First-principles data

formula & symmetry & system & method & V/N [Å3/atom] & experimental value \\
\hline
orthorhombic LaMn$_{2}$Ge$_{2}$N & Cmmm, no. 65 & -2% biaxial strain in the (001) plane & PET-OMat-S (machine-learned potential) & 15.5 & - \\
orthorhombic ZrGe & Cmcm, no. 63 & -1.5% biaxial strain in the (001) plane & PET-OMAD-S (machine-learned potential) & 18.0 & - \\
zinc-blende CoN & - & -1.5% uniaxial strain along [110] & DFT-PBEsol & 9.2 & - \\
hexagonal GeSi$_{3}$ & P$\bar{6}$m2, no. 187 & - & DFT (LDA) & 20.0 & - \\
Fr2MnI4Cl2 & I4/mmm & - & DFT (r2SCAN) & 40.5 & - \\
NaLi2TlI4 & Cmmm & - & DFT (r2SCAN) & 34.3 & - \\
orthorhombic Ca$_{4}$Cu$_{4}$As$_{2}$BiSb & Imm2, no. 44 & - & HSEsol & 21.5 & - \\
GaClBrI & P21/m & - & DFT (LDA) & 31.6 & - \\
monoclinic SnGe$_{5}$P$_{6}$ & Cm, no. 8 & at 3 GPa & rVV10 & 22.0 & - \\
tetragonal Be$_{2}$SSe & P$\bar{4}$m2, no. 115 & - & r²SCAN+D3(BJ) & 15.6 & - \\
tetragonal Sr$_{3}$BaS$_{4}$ & P4/mmm, no. 123 & - & DFT (r2SCAN) & 29.1 & - \\
orthorhombic ScGa$_{2}$AlN$_{4}$ & Pmm2, no. 25 & +2% uniaxial strain along [100] & SevenNet-l3i5 (machine-learned potential) & 12.3 & - \\
cubic PbSiO$_{3}$ & Pm$\bar{3}$m, no. 221 & -3% biaxial strain in the (001) plane & DFT (r2SCAN) & 10.0 & unstrained PbSiO3 (P2/c): volume 14.93 Å³/atom (diffraction) \\
rhombohedral Hf$_{2}$Cr$_{3}$Mn & R$\bar{3}$m, no. 166 & - & DFT-PBEsol & 14.1 & - \\
B1 NbC & - & - & PET-MAD-S 1.6 (machine-learned potential) & 11.4 & volume 11.16 Å³/atom (diffraction) \\
tetragonal TiNbWAl & P4mm, no. 99 & at 2.5 GPa & HISS+SOC & 16.1 & - \\